C7H5BrO3 (P-1): calculated and measured properties

Volume
- calculated, r²SCAN+rVV10: 10.9 Å³/atom
- experiment: 11.36 Å³/atom (120 K, diffraction)
- experiment: 11.01 Å³/atom (173 K, diffraction)